{"compound": "SnSe2", "system": "Br substituting for Se in a sheet, 12.5% Br", "method": "PBE+D3", "remark": "doubtful", "WF [eV]": 5.22}
{"compound": "tetragonal Hf2Ag (001)", "space_group": "I4/mmm", "system": "5.9 Å thin film", "method": "GGA-PBE", "WF [eV]": 3.84}
{"compound": "monoclinic ZrSnSe4", "space_group": "P2/m", "system": "sheet, 2 layers thick", "method": "r²SCAN", "WF [eV]": 6.08}
{"compound": "orthorhombic ordered NiSi0.5Ge0.5 (010)", "space_group": "Pmc2_1", "system": "11.5 Å thin film", "method": "RPBE", "WF [eV]": 4.18}
{"compound": "rhombohedral C4Si (10-11)", "space_group": "R-3m", "system": "7.1 Å thin film", "method": "HSE", "WF [eV]": 5.51}
{"compound": "rhombohedral NaCrSe2 (11-20)", "space_group": "R-3m", "system": "7.4 Å thin film", "method": "DFT-LDA", "WF [eV]": 4.27}
{"compound": "AlSnN2Br", "system": "(100) film, ~7 Å thick, indexed on the ordered crystal's axes, outermost Br replaced by Cl", "method": "GGA-PBE", "WF [eV]": 5.31}
{"compound": "2H-TaS2", "space_group": "P6_3/mmc", "system": "sheet, 3 layers thick", "method": "GGA-PBE", "WF [eV]": 5.97, "experimental value": "TaS2 (P63/mmc): work function 5.6 eV"}